Computed values

compound; symmetry; system; functional; result; experiment
RuTi2C2N; P-3m1; -; LDA; density of electronic states g(E) within roughly 0.2 eV on either side of the Fermi level 0.638 states/eV per atom; -
LiPt; P-6m2; -; PET-OMAD-S (machine-learned potential); "G_Hill 63.81 GPa; Hill Young's modulus E_H 164.3 GPa; elastic modulus C11 313.4 GPa; elastic modulus C12 124.1 GPa; elastic modulus C13 45.38 GPa; elastic modulus C33 177.9 GPa"; -
rhombohedral calcium cyanamide (CaCN₂); R3̄m; -; SevenNet-l3i5 (machine-learned potential); "elastic modulus C44 12.45 GPa; Poisson's ratio (Hill) 0.355"; -
TiNiSn; F-43m; on the lattice of HfNiSn; SCAN; maximum spin magnetic moment on a single atom 0.000 μB; -
body-centered cubic potassium; -; under 4 GPa; GGA-PBE; "density of electronic states g(E) within roughly 0.2 eV on either side of the Fermi level 0.683 states/eV per atom; mean magnitude of the group velocity on the Fermi surface 7.735 10⁵ m/s; G_Hill 2.85 GPa; Hill Young's modulus E_H 8.09 GPa; elastic modulus C11 17.74 GPa; elastic modulus C12 15.76 GPa"; "K (Im-3m) at ambient pressure: C11 4.16 GPa (6 K); K (bcc, Im-3m) at ambient pressure: shear modulus 1.3 GPa, Young's modulus 3.6 GPa, C12 3.15 GPa (single crystal, 295 K, adiabatic)"
KICl2; R-3m; -; PET-OMat-S (machine-learned potential); "elastic modulus C11 10.16 GPa; elastic modulus C12 13.01 GPa; elastic modulus C13 4.52 GPa; elastic modulus C33 2.71 GPa; elastic modulus C44 3.28 GPa"; -
cubic strontium chloride; -; -; GGA-PBEsol; "Poisson's ratio (Hill) 0.328; polycrystalline P-wave velocity 4.271 km s⁻¹; transverse acoustic velocity v_T in polycrystalline form 2.163 km s⁻¹; Debye temperature Θ_D from the average sound velocity 239.0 K"; Poisson's ratio 0.292, longitudinal speed of sound 4.3 km/s (195 K, orientational average), transverse speed of sound 2.178 km/s (fluorite, 300 K, Hill average from single-crystal constants, resonance), Debye temperature 224 K (fluorite, calorimetric, from low-temperature specific heat)
w-boron nitride; -; under biaxial strain of +2% in the (101̄0) plane; PET-OMat-S (machine-learned potential); "E(ε) − E(0) 13.82 meV per atom; average of the two in-plane principal stresses (tension taken as positive) 17.90 GPa"; -
cubic lithium (Li); Im3̄m; under biaxial strain of -2.25% in the (111) plane; PET-OMat-S (machine-learned potential); cell volume per atom 19.5 A^3/atom; unstrained Li (Im-3m): volume 21.05 Å³/atom (20 K, diffraction)
cubic gold(I) sulfide (Au₂S); Pn3̄m; under biaxial strain of +2% in the (001) plane; MACE-MPA-0 (machine-learned potential); cell volume per atom 25.1 A^3/atom; unstrained Au2S (Pn-3m): volume 21.09 Å³/atom (diffraction)
cubic magnesium orthosilicate (Mg₂SiO₄); Fd3̄m; +2.4% uniaxial deformation along [001]; HSE06@PBE; theoretical minimum direct energy gap 6.761 eV; unstrained Mg2SiO4 (forsterite, Pnma): band gap 8.4 eV (single crystal)
zinc-blende SiGe; -; under 1 GPa; PET-OMat-S (machine-learned potential); "κ_l,avg (300 K) 116.4 W m⁻¹ K⁻¹; mean phonon thermal conductivity κ_ph at 300 K, excluding phonon-isotope scattering 161.0 W m⁻¹ K⁻¹"; -